DFT results

According to HSE06@PBE, a (100)-oriented beta-Ga2O3 surface (11.8 Å thick) has a computed smallest direct gap of 4.183 eV. As measured, bulk Ga2O3 (β, C2/m) has a smallest direct gap of 4.9 eV (ARPES).
At the DFT-PBE level, a sheet of HfTe2 shows a density of states within about 0.4 eV of the Fermi level of 0.222 states/eV per atom.
According to HSE06@PBE, a 2D sheet of SnSSe (space group P3m1) (2L) has an ionization energy of 6.71 eV.
According to DFT-PBEsol, a (11-20)-oriented TiCu surface (space group P-6m2) (7.9 Å thick) has a work function of 3.26 eV.
At the DFT-PBEsol level, a (10-11)-oriented NaHg2 surface (space group P6/mmm) (10.7 Å thick) shows a density of states within about 0.2 eV of the Fermi level of 0.380 states/eV per atom.
At the DFT-r2SCAN level, a (10-10)-oriented SnGe surface (space group P63mc) (d_slab = 11.2 Å, hydrogen termination) shows a distance between the film's outermost nuclei other than H of 8.643 Å and a shortest distance between two atoms other than H of 2.633 Å.
According to DFT-PBE, CaZn4Pd (space group Cmmm) has a mean distance from Zn to its 6 nearest neighbours of 2.642 Å.
At the vdW-DF2 level, a neutral S vacancy (site 2 of 3) in Hf3TiS8 (space group P2/m) (24-atom cell) shows a net spin moment of the cell of 2 μB and a largest spin moment on one atom of 0.894 μB.
According to DFT-PBEsol, Ga6AlIn5As3Sb9 (space group Cm) has a volume of 29.5 Å³/atom.
According to PET-MAD-S 1.6 (machine-learned potential), ZnGeN2 (space group R3m) has a lowest optical phonon at the zone centre (negative if imaginary) of 133.6 cm⁻¹.
According to DFT-PBEsol, InGa3Al4 (space group Pm) has a density of states within about 0.4 eV of the Fermi level of 0.385 states/eV per atom.
According to PET-OMAD-S (machine-learned potential), W2HfSnS8 (space group C2/m) has a formation energy of -0.75 eV/atom.
At the DFT-PBEsol level, a (110)-oriented NbRu2Ti surface (space group Fm-3m) (8.7 Å thick) shows a mean distance to the nearest neighbour of 2.596 Å, a distance between the film's outermost nuclei of 6.701 Å and a shortest distance between two atoms of 2.498 Å.
According to rev-vdW-DF2, substitutional Bi on the Se site (next to 3 Ti) in MoTiSe2Te2 (space group P3m1) (1 out of 8) has a density of states within about 0.4 eV of the Fermi level of 0.501 states/eV per atom.
At the PET-OMat-S (machine-learned potential) level, ZrTiNiSi3 (space group Amm2) shows a bulk modulus of 128 GPa.
According to DFT-r2SCAN, a (111)-oriented fluorite CdF2 surface (19.0 Å thick) has a computed smallest direct gap of 4.160 eV. Experimentally, bulk CdF2 (Fm-3m) has a smallest direct gap of 8.7 eV.